When β-TeO2 (space group Pbca) (-4.5% biaxial strain in the (001) plane) is calculated with MACE-MPA-0+D3(BJ) (machine-learned potential), the volume is 15 Å³ per atom. Measurements on unstrained TeO2 (Pbca) find a volume of 15.36 Å³/atom (diffraction).
When UAl2 (space group Fd-3m) (+2.4% uniaxial strain along [001]) is calculated with BEEF-vdW, the volume is 20 Å³ per atom.
When X2-Y2SiO5 ((010) plane strained biaxially by +1.5%) is calculated with PET-MAD-S 1.6 (machine-learned potential), the volume is 14 Å³ per atom. Experiment gives unstrained Y2SiO5 (C2/c) a volume of 13.83 Å³/atom (diffraction).
When Ag8Ga (space group I4/mmm) is calculated with PBEsol, the volume is 17 Å³ per atom.
When MgZnGeSiAs4 (space group I-4) (+2.4% axial strain in the [110] direction) is calculated with HSE06, the volume is 23 Å³ per atom.
When Pd4NiCoSn2 (space group Pmmm) is calculated with r2SCAN, the volume is 15 Å³ per atom.
We ran SG4 on Pd2Ge (space group P4/nmm) (+1.2% biaxial strain in the (001) plane) and found that its volume is 15 Å³ per atom.
When TaGe2 (space group Pnma) (+1.5% axial strain in the [100] direction) is calculated with r2SCAN, the volume is 17 Å³ per atom. As measured, unstrained TaGe2 (P6222) has a volume of 15.79 Å³/atom (diffraction).
When Mg6SnO8 (space group Fm-3m) ((001) plane strained biaxially by -1.5%) is calculated with rigid-ion Morse (force field), the volume is 10 Å³ per atom.
When MnB (space group I4_1/amd) (external pressure of 10 GPa) is calculated with CHGNet 0.3.0 (machine-learned potential), the volume is 8 Å³ per atom. Measurements on MnB (Pnma) at ambient pressure find a volume of 8.58 Å³/atom (diffraction).
When β-Al2TiO5 (space group Cmcm) ((001) plane strained biaxially by -1.2%) is calculated with SevenNet-0 (machine-learned potential), the volume is 10 Å³ per atom.
We ran r2SCAN on PaRu2In (space group Fm-3m) ((001) plane strained biaxially by +1.6%) and found that its volume is 19 Å³ per atom.
We ran EAM (force field) on TiCu4 (space group I4/m) ((001) plane strained biaxially by +3%) and found that its volume is 13 Å³ per atom.
We ran PET-OMAD-S (machine-learned potential) on ZrNbSi2As2 (space group P4mm) and found that its volume is 17 Å³ per atom.
When MnFe5Al4 (space group P4/mmm) is calculated with PBEsol, the volume is 11 Å³ per atom.
When W3Ge (space group Pm-3n) is calculated with PET-OMAD-S (machine-learned potential), the volume is 15 Å³ per atom.
We ran PBEsol+D3(BJ)-ATM on delafossite LaCuO2 ((10-10) plane strained biaxially by -0.8%) and found that its volume is 17 Å³ per atom. When unstrained LaCuO2 (R-3m) is measured, the volume is 18.10 Å³/atom (diffraction).
We ran MACE-MPA-0 (machine-learned potential) on Hf5RhRu4 (space group P4/mmm) and found that its volume is 17 Å³ per atom.
We ran PET-OMat-S (machine-learned potential) on Na4AlGaF10 (space group C2/m) and found that its volume is 13 Å³ per atom.
We ran rVV10 on VSn4Te10 (space group P-3m1) (-1% axial strain in the [11-20] direction) and found that its volume is 32 Å³ per atom.
When NO2 (space group P-1) (external pressure of 4.5 GPa) is calculated with HSE06+D3, the volume is 11 Å³ per atom. When NO2 (P21/c) at ambient pressure is measured, the volume is 13.54 Å³/atom (228 K, diffraction).
When TiSn2Pt2Se10 (space group P3m1) (-1.2% axial strain in the [1-100] direction) is calculated with vdW-DF2, the volume is 27 Å³ per atom.
We ran HSE06 on In4C2SSe (space group I-4) and found that its volume is 21 Å³ per atom.
When In2BiS4 (space group Imma) is calculated with PET-MAD-S 1.6 (machine-learned potential) (remark: doubtful: it relaxed to a cell whose proportions differ from the given one's by over 8%), the volume is 26 Å³ per atom.
We ran PBEsol on FePtPdNi5 (space group P4/mmm) and found that its volume is 12 Å³ per atom.
When B2 NpAs is calculated with PET-OMat-S (machine-learned potential), the volume is 21 Å³ per atom. Experiment gives NpAs (Fm-3m) a volume of 24.67 Å³/atom (diffraction).
When GaSF (space group P3m1) is calculated with vdW-DF2, the volume is 21 Å³ per atom.
When NaInHfF6 (space group P312) ((10-10) plane strained biaxially by +1%) is calculated with HSE06, the volume is 19 Å³ per atom.
We ran SevenNet-l3i5 (machine-learned potential) on Ti6CSe2 (space group C2/m) (-2.4% biaxial strain in the (001) plane) and found that its volume is 15 Å³ per atom.
We ran PBEsol on Hf2SnC MAX phase and found that its volume is 17 Å³ per atom.
We ran r2SCAN on BaMgSeSO8 (space group R3) and found that its volume is 13 Å³ per atom.
When Nb2Pt2Se5Te3 (space group P3m1) is calculated with r²SCAN+rVV10, the volume is 24 Å³ per atom.